First-principles data

Pt2Ga2O7 (No. 12) | DFT-r2SCAN | magnetization M: 0.0 μB per atom
Ag2MgGeTe4 (No. 31), temperature: 900, bands: hse06, carriers: holes, doping: 19 | AMSET without the carriers' screening of phonons (r2SCAN's bands fitted to HSE06's, with spin-orbit coupling) | μh (AMSET, 900 K): 22 cm²/Vs | AMSET hole mobility along the second-best axis at 900 K: 14 cm²/Vs | relative contribution of polar optical phonons to hole scattering in the pure crystal at 900 K: 90 % | Fröhlich scattering rate for holes in the pristine material at 900 K: 107.3 per ps | AMSET-calculated mobility at 900 K for a hole concentration of 10¹⁹ cm⁻³: 18 cm²/Vs | AMSET electrical conductivity at 900 K for a hole concentration of 10¹⁹ cm⁻³: 29 S/cm
AgBi3O6 (P21/c) | DFT-r2SCAN | density: 9.30 g/cc | decomposition energy ΔEd (compound minus competing phases): 38 meV per atom | atomization energy per atom: 3.65 eV atom⁻¹
Tb3O4F (No. 12) | DFT-r2SCAN (remark: 4f moments left out) | magnetization M: 0.0 μB per atom
KLiO2 (P63/mmc) | DD-r2SCANH | bandgap difference (lowest direct − fundamental, DD-r2SCANH): 0.00 eV
CrRh3O6 (R-3) | DFT-r2SCAN | magnetization M: 0.0 μB per atom
TaWNi2B2 (No. 31) | DFT-r2SCAN | magnetization M: 0.0 μB per atom
Li2In3Sn3 (No. 164) | G₀W₀@r2SCAN | hot-electron lifetime at 2 eV (G0W0): 15.5 fs | inelastic mean free path (IMFP) of 2 eV electrons from G₀W₀: 7.9 nm | inelastic mean free path (IMFP) of 5 eV electrons from G₀W₀: 2.1 nm | inelastic lifetime τ of 2 eV holes in the G0W0 approximation: 4.9 fs | hole IMFP at 2 eV (G0W0): 2.1 nm
Nb5C4N (No. 12) | anisotropic Eliashberg theory in PBEsol | Tc (aniso. Eliashberg): 15.5 K
In3SeS3 (R-3m) | r2SCAN+rVV10, for the best-conducting or the mean polarisation | photon energy at which the interband ε2 reaches 1 for the best-conducting or the mean polarization: 1.22 eV
hafnium oxide (No. 60), (120) surface plane | DFT-r2SCAN | surface formation energy: 1.6 J m-2
BaTaNbO6 (No. 143) | r2SCANh | volume per atom: 16 Å3/atom
YAlH6 (R-3m) | r2SCAN+rVV10 | shear modulus μ: 57 GPa | elastic modulus (E): 139 GPa
CrNb2O6 (P42/mnm) | DFT-r2SCAN | maximum on-site magnetic moment: 2.42 μB | spontaneous magnetization: 0.00 T | energy by which FM order is favored over the best competing order: -7 meV per magnetic atom
NaGa3SnP4 (P3m1), (11-20) surface | r2SCAN+rVV10 | work function φ: 4.6 eV
TlPbCuGeO4 (No. 14), temperature: 300 | DFT-HSE06 | largest principal value of the lattice thermal conductivity tensor at room temperature (HSE06, phonon BTE): 0.59 W/(m·K) | directionally averaged lattice thermal conductivity κL of the isotopically pure crystal at room temperature from the HSE06 phonon BTE: 0.42 W/(m·K) | 4-phonon scattering normalised by total scattering for heat-transporting modes at room temperature (phonon Boltzmann equation, HSE06 hybrid DFT): 32.0 % | Λ at κ_cum/κL = 0.5 (HSE06 phonon BTE, 300 K): 3.2 nm | HSE06 lattice thermal conductivity in the a direction at room temperature from the phonon BTE: 0.48 W/(m·K) | HSE06-BTE κl ∥ b at room temperature: 0.41 W/(m·K)
ScGa (No. 221), spin-orbit: if heavy | linear response in r2SCAN | EPC constant λ: 0.24
NaCaTmS3 (Imm2), temperature: 300 | Boltzmann equation in PET-OMat, on a structure that the potential relaxed and DFT didn't | wave-like tunneling fraction of κL at room temperature from the Boltzmann transport equation with a machine learning potential: 4.17 % | τ_4ph⁻¹/τ_tot⁻¹ for heat-carrying phonons at room temperature (machine-learned potential, Boltzmann equation): 11.2 % | Λ at κ_cum/κL = 0.5 (MLP-based phonon BTE, 300 K): 31.9 nm | κ_lat (a axis, 300 K, MLIP-BTE): 4.38 W/(m·K) | phononic thermal conductivity κph parallel to the crystallographic b axis at room temperature from the BTE with a machine learning potential (MLP): 5.87 W/(m·K) | lattice thermal conductivity κL in the c direction at room temperature from the phonon BTE with a machine learning interatomic potential: 2.53 W/(m·K)
Sc2Nb2InC3 (No. 194) | DFT-PBEsol | shear modulus μ: 101 GPa | elastic modulus (E): 249 GPa
In3BrCl3 (No. 221), (210) surface plane | r2SCAN+rVV10 (remark: perhaps lowered by a distortion) | surface formation energy: 0.1 J m-2
CsAu2 (No. 71), (015) surface plane | r2SCAN+rVV10 | surface formation energy: 0.4 J m-2
ordered Hf0.25Ti0.75N (No. 221) | DFT-r2SCAN | shear modulus μ: 190 GPa | elastic modulus (E): 468 GPa
Al4B6O15 (No. 146), temperature: 300 | Boltzmann equation in r2SCAN | average lattice thermal conductivity at room temperature from the Boltzmann transport equation with r2SCAN: 14.64 W/(m·K) | lowest directional κL at room temperature (r2SCAN, phonon BTE): 10.67 W/(m·K) | lattice thermal conductivity anisotropy ratio κ_max/κ_min at room temperature (BTE, r2SCAN): 2.12 | ⟨Γ/ω⟩ (phonon BTE, r2SCAN, 300 K): 0.80 % | ratio of coherence conductivity κc to total lattice thermal conductivity κL at room temperature (BTE with the r2SCAN functional): 2.96 %
SbBrCl2 (No. 62) | r2SCAN+D3 | phonon frequency with the largest IR intensity: 283 cm^-1 | integrated intensity of the strongest infrared band: 237 km/mol per formula unit | volume-normalized sum of all IR mode intensities: 4.93 km/mol per Å³ | strength of the most intense infrared absorption line normalised to the summed strength of all lines: 39 % | frequency of the highest optical mode at q = 0 neglecting LO–TO splitting: 343 cm^-1
pyrochlore yttrium dititanate | r2SCAN+rVV10 | volume per atom: 12 Å3/atom [observed: volume = 11.70 Å³/atom (293 K, diffraction)]
HgBe3Te4 (No. 5) | HSEsol, of the electrons alone, at long wavelengths | birefringence: 0.027 | refractive index: 2.795
ordered Hf0.5Zr0.5O2 (No. 65), (100) surface plane | DFT-r2SCAN | surface formation energy: 1.2 J m-2
TiNbRu2 (No. 123), (113) surface plane | DFT-PBEsol | surface formation energy: 2.8 J m-2
Ni2B (I4/mcm), (112) surface, no spin | DFT-r2SCAN | surface formation energy: 2.5 J m-2
ordered InTe0.5Se0.5 (No. 160) | DFT-HSE06 | calculated Eg (direct): 0.80 eV
Sc6Fe15Ga8 (Fm-3m) | a learned potential, at 300 K with vibrations, on a structure that the potential relaxed and DFT didn't | mean atomic volume at room temperature from a machine-learned force field with lattice vibrations: 14.48 Å3/atom
CaScZnGaAs2O2 (No. 160), carriers: electrons | HSE06 with spin-orbit coupling where it matters, over all directions | electron band mass: 0.45 m_e